Computed values

Task: estimate the r²SCAN result for Fe2CoGa [F-43m].
Answer: largest atomic moment 2.79 μB, magnetisation 1.59 T, size of the spin polarisation at Fermi level 51 % and lead of parallel spins over the best other order 104 meV per magnetic atom
In experiments on Fe2CoGa (L2_1, Fm-3m), the saturation moment per atom is 1.27 μB.

Task: estimate the r²SCAN result for LiCoMnO4 [Imma, No. 74].
Answer: largest atomic moment 2.54 μB, magnetisation 0.00 T and lead of parallel spins over the best other order -3 meV per magnetic atom

Q: What does HSE give for ZnCoFe4O8 [F-43m, No. 216]?
A: The largest atomic moment is 4.05 μB, the magnetisation is 1.32 T and the lead of parallel spins over the best other order is -55 meV per magnetic atom.
In experiments on Co0.5Zn0.5Fe2O4 (alloy, Fd-3m), the saturation moment per atom is 0.8286 μB (nanostructure, 4 K, VSM to 10 T).

Q: What does r²SCAN give for Mn12Fe17 [Fmm2]?
A: The largest atomic moment is 3.42 μB, the magnetisation is 0.00 T, the size of the spin polarisation at Fermi level is 0.00 % and the lead of parallel spins over the best other order is -103 meV per magnetic atom.

Q: What does r²SCAN give for RbUO3 [Pm-3m, No. 221]?
A: The largest atomic moment is 0.93 μB, the magnetisation is 0.00 T and the lead of parallel spins over the best other order is -15 meV per magnetic atom.
Experimentally, it has an ordered moment of 0.2 μB (for U, low-temperature neutron powder diffraction).

Q: What does r²SCAN give for Sc2CuSi2 [C2/m] (remark: the magnetic order is undecided)?
A: The largest atomic moment is 0.14 μB, the magnetisation is 0.06 T and the size of the spin polarisation at Fermi level is 36 %.

Task: estimate the r²SCAN result for Al2IrO6 [P4_2/mnm, No. 136].
Answer: largest atomic moment 0.35 μB, magnetisation 0.00 T, size of the spin polarisation at Fermi level 0.00 % and lead of parallel spins over the best other order -14 meV per magnetic atom

Task: estimate the r²SCAN result for Lu2MnSn2 [C2/m, No. 12].
Answer: largest atomic moment 3.75 μB, magnetisation 0.00 T, size of the spin polarisation at Fermi level 0.00 % and lead of parallel spins over the best other order -106 meV per magnetic atom

Q: What does r²SCAN give for CuMn2O4 [I41/amd]?
A: The largest atomic moment is 2.98 μB, the magnetisation is 0.00 T, the size of the spin polarisation at Fermi level is 0.00 % and the lead of parallel spins over the best other order is -8 meV per magnetic atom.

Q: What does r²SCAN give for Cr9CoB6 [I4/m, No. 87]?
A: The largest atomic moment is 1.56 μB, the magnetisation is 0.00 T, the size of the spin polarisation at Fermi level is 0.00 % and the lead of parallel spins over the best other order is -21 meV per magnetic atom.

Task: estimate the r²SCAN result for weberite-type Gd3NbO7 [Cmcm, No. 63] (remark: the magnetic order is undecided).
Answer: largest atomic moment 6.87 μB, magnetisation 0.00 T and lead of parallel spins over the best other order -3 meV per magnetic atom

Q: What does r2SCAN+rVV10 give for LiMnAlF6 [P321, No. 150] (remark: the magnetic order is undecided)?
A: The largest atomic moment is 4.22 μB, the magnetisation is 0.20 T and the lead of parallel spins over the best other order is 0.0 meV per magnetic atom.

Q: What does r²SCAN give for Hf2MoIr [Fm-3m, No. 225] (remark: the magnetic order is undecided)?
A: The largest atomic moment is 0.14 μB, the magnetisation is 0.03 T, the size of the spin polarisation at Fermi level is 30 % and the lead of parallel spins over the best other order is 2 meV per magnetic atom.

Task: estimate the r2SCAN+U result for ZnCrF5 [C2/c, No. 15].
Answer: largest atomic moment 2.38 μB, magnetisation 0.00 T and lead of parallel spins over the best other order -5 meV per magnetic atom

Q: What does r²SCAN give for Fe3CoB4 [Pm]?
A: The largest atomic moment is 2.12 μB, the magnetisation is 0.00 T, the size of the spin polarisation at Fermi level is 0.00 % and the lead of parallel spins over the best other order is -44 meV per magnetic atom.

Task: estimate the HSE result for Na2MnO3 [C2/m, No. 12].
Answer: largest atomic moment 2.67 μB, magnetisation 0.00 T and lead of parallel spins over the best other order -19 meV per magnetic atom

Q: What does r²SCAN give for Fe5Co4Ge [R-3m, No. 166]?
A: The largest atomic moment is 2.98 μB, the magnetisation is 2.04 T, the size of the spin polarisation at Fermi level is 41 % and the lead of parallel spins over the best other order is 51.3 meV per magnetic atom.

Q: What does r²SCAN give for Mn2Co4GaGe [R-3m, No. 166]?
A: The largest atomic moment is 3.05 μB, the magnetisation is 1.18 T, the size of the spin polarisation at Fermi level is 56 % and the lead of parallel spins over the best other order is 89 meV per magnetic atom.

Task: estimate the r²SCAN result for Sr2HfRuO6 [I4/m].
Answer: largest atomic moment 1.13 μB, magnetisation 0.18 T, size of the spin polarisation at Fermi level 100 % and lead of parallel spins over the best other order 21 meV per magnetic atom

Q: What does r²SCAN give for YMnSi [P4/nmm, No. 129]?
A: The largest atomic moment is 3.59 μB, the magnetisation is 0.00 T, the size of the spin polarisation at Fermi level is 0.00 % and the lead of parallel spins over the best other order is -164 meV per magnetic atom.

Q: What does r2SCAN+U give for Li3FeSiO5 [Pna2_1, No. 33]?
A: The largest atomic moment is 3.73 μB, the magnetisation is 0.00 T and the lead of parallel spins over the best other order is -164 meV per magnetic atom.

Q: What does r²SCAN give for TaCoNi2 [Pmmn]?
A: The largest atomic moment is 1.39 μB, the magnetisation is 0.00 T, the size of the spin polarisation at Fermi level is 0.00 % and the lead of parallel spins over the best other order is -84 meV per magnetic atom.

Q: What does r²SCAN give for GaNb2VO8 [P2_12_12, No. 18]?
A: The largest atomic moment is 1.43 μB, the magnetisation is 0.00 T and the lead of parallel spins over the best other order is -3 meV per magnetic atom.

Q: What does r²SCAN give for Dy6Mn23 [Fm-3m, No. 225] (remark: 4f moments left out)?
A: The largest atomic moment is 3.83 μB, the magnetisation is 0.79 T and the size of the spin polarisation at Fermi level is 82 %.
Experiment gives Dy6Mn23 (Fm-3m) a saturation moment per atom of 1.78 μB.